Formula & Space group & System & Method & Calculated smallest direct gap [eV] & measured \\
\hline
cubic aluminum phosphide & - & external pressure of 3 GPa & HSE06 & 4.513 & AlP (cubic, F-43m) at ambient pressure: smallest direct gap = 3.6 eV (4.2 K, at Γ point) \\
InAl2As3 (indium aluminum arsenide) & P3m1, trigonal & - & GW (G0W0 from PBE) & 1.597 & - \\
silica & I4_1/amd, tetragonal & - & HSE06@PBE & 9.084 & SiO2 (P42/mnm): optical gap = 8.75 eV (single crystal, 290 K, optical absorption threshold) \\
aluminum nitride & - & - & PBE & 4.056 & band gap = 6.2 eV (wurtzite, 298 K) \\
half-Heusler NiSbSc & - & - & LDA & 1.314 & - \\
6H-silicon carbide & - & initial space group P63mc & PBE+D3(BJ) & 3.188 & SiC (cubic, F-43m): smallest direct gap = 6.0 eV (300 K) \\
cesium auride & Pm-3m, cubic & external pressure of 4.5 GPa & PBEsol & 0.687 & - \\
ordered In0.5Al0.5N & R-3m, rhombohedral & - & HSE06 & 3.583 & In0.5Al0.5N (alloy, wurtzite, P63mc): optical gap = 2.56 eV (film, sputtered on sapphire, degenerate n-type 10^20-10^21 cm-3, Burstein-Moss shifted) \\
NaTlO2 (sodium thallium oxide) & R-3m, rhombohedral & -1% biaxial strain parallel to (0001) & GLLB-SC & 2.253 & - \\
B1 zinc oxide & - & - & r2SCAN & 2.875 & ZnO (P63mc): band gap = 3.37 eV (300 K) \\
zinc-blende InAs & F-43m & - & HSE06 & 0.220 & band gap = 0.36 eV (sphalerite, at Γ) \\
InAl2N3 (indium aluminum nitride) & I-4m2, tetragonal & - & GLLB-SC & 3.125 & - \\
zinc-blende beryllium telluride & - & external pressure of 4 GPa & GW (G0W0 from LDA) & 4.605 & BeTe (zinc blende, F-43m) at ambient pressure: smallest direct gap = 4.1 eV (300 K, optical reflection) \\
ceria (CeO2) & - & under biaxial strain of +2.25% in the (001) plane, other dimensions fixed & r2SCAN & 2.067 & unstrained CeO2 (fluorite, Fm-3m): smallest direct gap = 3.37 eV (powder, diffuse reflectance) \\
potassium sulfide & Fm-3m, cubic & external pressure of 6 GPa & WC & 3.327 & - \\
Al2PAs & P3m1 & - & HSE06@PBE & 2.697 & - \\
CdGeP2 & I-42d & on the lattice of ZnGeP2 & PBEsol & 1.358 & CdGeP2 (chalcopyrite, I-42d): band gap = 1.72 eV (300 K, direct, undoped) \\
NaCl-type strontium telluride & - & external pressure of 1 GPa & PBE & 2.359 & SrTe (Fm-3m) at ambient pressure: smallest direct gap = 3.6 eV (optical spectroscopy) \\
BGaP2 & P-4m2, tetragonal & - & GW (G0W0 from PBE) & 1.433 & - \\
BN & F-43m & at 6 GPa & HSE06 & 10.62 & BN (hexagonal (layered), P63/mmc): smallest direct gap = 6.42 eV (film, 300 K, photocurrent excitation spectroscopy) \\
CdCl2-type cadmium bromide & - & +3% uniaxial strain parallel to [11-20] & HSE06@PBE & 3.856 & unstrained CdBr2 (R-3m): band gap = 4.47 eV \\
gallium arsenide & - & - & PBEsol & 0.429 & band gap = 1.42 eV (cubic, direct) \\
bismuth oxysulfide & P-3m1, trigonal & - & HSE06@PBE & 2.821 & - \\
NaInSe2 (sodium indium selenide) & R-3m, rhombohedral & -3.6% biaxial strain parallel to (0001) & PBE+D3(BJ)+SOC & 1.290 & - \\
ScAlN2 & R-3m & - & PW91 & 2.571 & - \\
ordered Hg0.5Zn0.5S & R3m, rhombohedral & - & rev-vdW-DF2 & 0.229 & - \\
rock-salt silver chloride & - & external pressure of 2 GPa & PBE+D3(BJ) & 3.362 & AgCl (Fm-3m) at ambient pressure: smallest direct gap = 5.15 eV (single crystal, direct transition at zone centre) \\
zinc-blende ZnS & F-43m, cubic & +1.5% biaxial strain parallel to (001) & TPSS & 2.174 & unstrained ZnS (sphalerite, F-43m): band gap = 3.54 eV (298 K) \\
HgBeS2 (mercury beryllium sulfide) & R3m, rhombohedral & - & HSE06@PBE & 1.872 & - \\
ordered Ga0.5Al0.5N & R3m, rhombohedral & +1% uniaxial strain parallel to [1-100] & LDA & 2.646 & - \\
orthorhombic iron disulfide & - & - & GW (G0W0 from LDA) & 1.097 & - \\
TiPtSi & F-43m & - & HSE06 & 2.711 & - \\